Computed values

## BaS₃ in Aea2, No. 41
HSE results
calculated band gap: 2.24 eV
observed: BaS3 (P-421m): optical gap 2.6 eV (give or take 0.1, at room temperature, from a Tauc plot of transmittance, on a polycrystalline film)

## Ga₂BiSb in P4̄m2, No. 115, (3,3) superlattice
r²SCAN results
calculated band gap: 0.00 eV

## GaTeSiAs, two-dimensional (2D) nanosheet, 2L, parallel orientation, Te eclipsing Te
HSE12 results
calculated band gap: 1.70 eV

## HfMoTa₂O₈ in P2/m, No. 10, (1,1) superlattice
r2SCAN+rVV10 results
calculated band gap: 0.35 eV

## CoSn₂ in I4/mcm, No. 140
HSE results
calculated band gap: 0.00 eV

## rock-salt InAs in Fm-3m
HSE results
calculated band gap: 0.00 eV
observed: InAs (F-43m): band gap 0.35 eV (bulk)

## B2 MoW in Pm3̄m, No. 221, (1,1) superlattice
TPSS results
calculated band gap: 0.00 eV

## LaZr₂Si in Cmcm, No. 63
HISS results
calculated band gap: 0.00 eV

## HfNbCS in P6̄m2, No. 187
r2SCAN+rVV10 results
calculated band gap: 0.00 eV

## GeSeS in Pc, No. 7, (1,1) superlattice
HSE12s results
calculated band gap: 2.79 eV

## AlGaTeSSe in Pc, 2 + 2 superlattice
HSE results
calculated band gap: 2.78 eV

## AlB2-type LuB₂
r²SCAN results
calculated band gap: 0.00 eV